With SCAN, we obtain for ZrTa<sub>3</sub>N<sub>4</sub> (R-3m, rhombohedral) (at 2 GPa) a computed band gap of 0.0 eV.

In experiments on unstrained AlAs (F-43m), the band gap is 2.2 eV (0 K). With PBE0, we obtain for wurtzite AlAs (P6<sub>3</sub>mc, hexagonal) (-1.5% biaxial strain in the (0001) plane) a computed band gap of 3.0 eV.

With revPBE, we obtain for a sheet of MnCl2 (on the lattice of CoCl2) a computed band gap of 1.9 eV.

As measured, MgZn2O3 (alloy, P63mc) has a band gap of 3.99 eV (film, optical transmission). Calculations on MgZn2O3 (Cmc21) (Cmc21 order with 56% unlike pairs) with HSE06@PBE yield a computed band gap of 3.4 eV.

With DFT-PBEsol, we obtain for Hg<sub>4</sub>S<sub>2</sub>SeTe (P1, triclinic) (P1 order with 50% unlike pairs) a computed band gap of 0.0 eV.

Calculations on MgCrO<sub>3</sub> (Pm-3m, cubic) with DFT-r2SCAN yield a computed band gap of 0.0 eV.

As measured, Ba0.5Sr0.5TiO3 (alloy, Pm-3m) has an optical gap of 3.05 eV (film, spin-coated at 5500 rpm on Si(100), annealed 850 C, reflectance Tauc plot). With TASK, we obtain for BaSrTi<sub>2</sub>O<sub>6</sub> (R3m, rhombohedral) (-1% biaxial strain in the (0001) plane) a computed band gap of 2.9 eV.

With PBEsol+SOC, we obtain for D022 VAl<sub>3</sub> a computed band gap of 0.0 eV.

With GW (G0W0 from PBE), we obtain for CaMgGe (F-43m, cubic) (-3% biaxial strain in the (111) plane, other dimensions held) a computed band gap of 1.0 eV.

Calculations on HfCd2 (P63/mmc) with LAK yield a computed band gap of 0.0 eV.

Experimentally, PbSb2O6 (P-31m) has a band gap of 3.54 eV (powder, UV-vis diffuse reflectance). With mBJ, we obtain for rosiaite-type PbSb<sub>2</sub>O<sub>6</sub> a computed band gap of 3.2 eV.

Calculations on SbVF<sub>8</sub> (C2/m, monoclinic) with PBE+D3(BJ) yield a computed band gap of 0.0 eV.

Calculations on KMgAs (P6<sub>3</sub>mc, hexagonal) with GW (G0W0 from PBE) yield a computed band gap of 1.0 eV.

With HSE06@PBE, we obtain for W2Mo2S5Se3 (Pm) a computed band gap of 1.2 eV.

Calculations on Ba<sub>4</sub>Y<sub>2</sub>ScInSe<sub>10</sub> (Cm, monoclinic) with optB88-vdW yield a computed band gap of 1.5 eV.

With DFT-PBEsol, we obtain for Zr<sub>3</sub>TiO<sub>8</sub> (Pm-3m, cubic) a computed band gap of 1.7 eV.